First-principles data

| formula | symmetry | system | theory | remark | result | experiment |
|---|---|---|---|---|---|---|
| rhombohedral hafnium zirconium bromide (HfZr3Br8) | #160 | - | rev-vdW-DF2 | doubtful: it includes the strain energy of another functional's geometry | formation energy per atom -1.54 eV per atom | - |
| LaBrI2 | P21/m | - | DD-RSH-CAM+SOC | - | theoretical lowest direct bandgap 3.783 eV | - |
| monoclinic AgCuIn2S2Te2 | #5 | - | HSE06 hybrid DFT | - | theoretical lowest direct bandgap 0.959 eV | - |
| monoclinic gallium indium arsenide (GaIn4As5) | #8 | - | r2SCAN meta-GGA | - | density 5.502 g/cm^3; nearest-neighbor distance averaged over all atoms 2.570 angstrom; cell length a 14.11 angstrom; cell length b 4.252 angstrom; unit-cell parameter c 10.43 angstrom; conventional unit-cell parameter β 119.4 degrees | - |
| tetragonal CaCu2SiP | #107 | - | rSCAN | - | mean atomic volume 15.6 A^3/atom | - |
| C54 TiSi2 | Fddd | -2.4% biaxial strain in the (001) plane | r2SCAN meta-GGA | without LO-TO splitting | maximum zone-center phonon frequency (no LO-TO splitting) 448 cm⁻¹ | - |
| cubic iron niobium fluoride (FeNbF6) | #225 | +1% (001) biaxial strain | r2SCAN meta-GGA | - | mean atomic volume 16.2 A^3/atom | unstrained FeNbF6 (R-3): volume = 14.92 Å³/atom (diffraction) |
| orthorhombic calcium magnesium oxide (Ca2MgO3) | #71 | - | HSE06 hybrid DFT | - | theoretical bandgap energy 5.84 eV | - |
| cubic intermetallic FeCu4In | #216 | - | GAM | not the ground state | mean atomic volume 14.5 A^3/atom | - |
| D022 VNi3 | - | [100], [001] shear strain component = +1.12% | r2SCAN meta-GGA | - | minimum optical phonon frequency ω_min at the Γ point (imaginary modes negative) 212.6 cm⁻¹ | - |
| Zn4S3Se | P-4m2 | at 8 GPa | r2SCAN meta-GGA | without LO-TO splitting | maximum zone-center phonon frequency (no LO-TO splitting) 364 cm⁻¹ | - |
| monoclinic tantalum vanadium nitride (TaV2N) | #12 | - | DFT (PBEsol) | without LO-TO splitting | maximum zone-center phonon frequency (no LO-TO splitting) 724 cm⁻¹ | - |
| orthorhombic Cu2SiSe3 | #44 | under 1 GPa | optB88-vdW | - | mean atomic volume 21.8 A^3/atom | - |
| orthorhombic silver palladium oxide (AgPdO2) | #47 | - | WC | - | mean atomic volume 13.5 A^3/atom | - |
| tetragonal zirconium titanium nitride (ZrTi3N4) | #139 | - | SG4 | - | DOS within ~0.2 eV of E_F 0.420 states/eV per atom | - |
| Al2BP2As | P3m1 | - | DFT (PBEsol) | - | bulk modulus B 94 GPa | - |